First-principles data

* orthorhombic Os3O6Br5Cl [No. 42], uniaxially strained by +2% along [100]: r2SCAN+D3(BJ) cell volume per atom 20.5 Å3/atom
* orthorhombic Ti5Co6Cu [No. 71]: r2SCAN+rVV10 cell volume per atom 12.3 Å3/atom
* ZnHgSe2 [P-4m2]: r2SCAN cell volume per atom 26.0 Å3/atom
* hexagonal Hf4AuGeC2 [No. 187], +1.5% equibiaxial strain in (0001): PBEsol cell volume per atom 16.1 Å3/atom
* tetragonal FePdMn2N [No. 123]: TM (remark: doubtful) cell volume per atom 11.9 Å3/atom
* orthorhombic ordered Ga0.5Al0.5P0.5As0.5 [No. 25]: PBEsol cell volume per atom 21.5 Å3/atom
* monoclinic ordered Sn2CdS1.5Te1.5 [No. 10]: vdW-DF2 cell volume per atom 31.8 Å3/atom
* C20H8S2 [P21/c]: r2SCAN+D3(BJ)-ATM cell volume per atom 10.6 Å3/atom; vs observed: volume 10.75 Å³/atom (173 K, diffraction)
* L12 TiIr3, under 2 GPa: HISS cell volume per atom 13.9 Å3/atom; vs observed: TiIr3 (Pm-3m) at ambient pressure: volume 14.21 Å³/atom (diffraction)
* orthorhombic Ag5Al6 [No. 71]: TM cell volume per atom 16.7 Å3/atom
* NaBiCl6 [R-3m]: PET-OMat-S (machine-learned potential) cell volume per atom 35.0 Å3/atom
* PbHg2BeTe4 [R3m]: PBEsol cell volume per atom 33.6 Å3/atom